DFT results

Calculations on ordered InP0.5As0.5 (space group P-4m2) (uniaxial strain ∥ [001]: +4.5%, transverse dimensions constant) with r2SCAN meta-GGA yield an energy relative to the unstrained cell of 14.59 meV/atom and a uniaxial stress, positive in tension of 3.882 GPa.
Calculations on CsRbO (space group F-43m) (-0.5% biaxial strain in the (001) plane) with GW (G0W0 from PBEsol) yield a calculated band gap of 2.75 eV.
Calculations on Ca2FeMoO6 (space group P21/c) with PBE+U yield a largest spin moment on one atom of 3.730 μB. In the lab, Ca2FeMoO6 (P21/c) shows an ordered moment of 4 μB (for Fe, neutron diffraction).
With DFT (PBEsol), we obtain for Mg2OsH6 (space group Fm-3m) (+1.5% biaxial strain parallel to (111)) a calculated band gap of 3.19 eV.
Calculations on WVN2 (space group P4/mmm) (in the ZrVN2 lattice) with AM05 yield a density of states within about 0.2 eV of the Fermi level of 0.842 states/eV per atom and a mean Fermi velocity of 3.849 10⁵ m/s.
With HSE06 hybrid DFT, we obtain for Ge2SbScS5 (space group P3m1) a calculated band gap of 1.07 eV.
With r2SCAN meta-GGA, we obtain for ordered InP0.2As0.8 (space group I-4m2) (uniaxial [110] strain of +1.5%) an energy relative to the unstrained cell of 1.046 meV/atom and a uniaxial stress, positive in tension of 0.826 GPa.
With DFT (PBE), we obtain for CoFe (space group Cmmm) a density of states within about 0.2 eV of the Fermi level of 0.811 states/eV per atom, a spin polarisation near the Fermi level of -64.26 % and a largest spin moment on one atom of 2.564 μB. As measured, CoFe (Pm-3m) has an ordered moment of 2.9 μB (for Fe, ordered alloy, neutron diffraction and magnetometer).
With HSE06 hybrid DFT, we obtain for Ge5HfN8 (space group R-3m) a calculated band gap of 2.23 eV.
Calculations on Ba4Fe2In2O9 (space group Fmmm) with r2SCAN meta-GGA yield a magnetic moment of 0.00 μB per atom.
Calculations on Sn2Si3Ge5 (space group I-4m2) with HSE06 hybrid DFT yield a calculated band gap of 0.68 eV.
Calculations on Ge7Se6Te (space group C2/m) with r2SCAN meta-GGA yield a volume of 22.8 Å³ per atom.
With DFT (PBEsol), we obtain for a 2D sheet of Ga6Se5S (remark: doubtful) an electron affinity of 3.74 eV.
With DFT (PBE), we obtain for rock-salt NaF (space group Fm-3m) (+2% biaxial strain in the (001) plane) a volume of 13.5 Å³ per atom. Measurements on unstrained NaF (Fm-3m) find a volume of 12.44 Å³/atom (303 K, diffraction).
With RPBE, we obtain for R8 elemental silicon (space group R-3) (+1% biaxial strain parallel to (0001)) a lowest optical phonon at the zone centre (negative if imaginary) of 135.3 cm⁻¹.
With PW91, we obtain for ordered Si0.75Sn0.25 (space group Fm-3m) a calculated band gap of 0.00 eV.